## Ti4C2ON (P2/m)
r2SCAN meta-GGA results
volume: 10 Å³ per atom

## Pd3SbAs (C2/m)
r2SCAN meta-GGA results
volume: 18 Å³ per atom

## MnBC5O5Cl2 (Fdd2)
r2SCAN+U+rVV10 results
volume: 16 Å³ per atom
expt.: volume 17.30 Å³/atom (173 K, diffraction)

## Ti5CrRu6 (Immm)
r2SCAN meta-GGA results
volume: 14 Å³ per atom

## BaCe(AsO4)2 (P-3)
r2SCAN meta-GGA results
volume: 17 Å³ per atom

## La2Rh3PdSn4 (P-4m2)
r2SCAN meta-GGA results
volume: 22 Å³ per atom

## BaNd2Ti3O10 (Cmcm)
r2SCAN meta-GGA results
volume: 13 Å³ per atom
expt.: BaNd2Ti3O10 (P21/m): volume 12.99 Å³/atom (diffraction)

## NiCu4Zn4 (I4/mmm)
r2SCAN meta-GGA results
volume: 12 Å³ per atom

## BaSrCu3CmO7 (Pmm2)
r2SCAN meta-GGA results
volume: 13 Å³ per atom

## Ba2MgSbO6 (R-3m)
r2SCAN meta-GGA results
volume: 14 Å³ per atom

## AuNb2Te4 (C2/m)
r2SCAN+rVV10 results
volume: 25 Å³ per atom

## Pt6Cu5Si (Cmmm)
r2SCAN meta-GGA results
volume: 13 Å³ per atom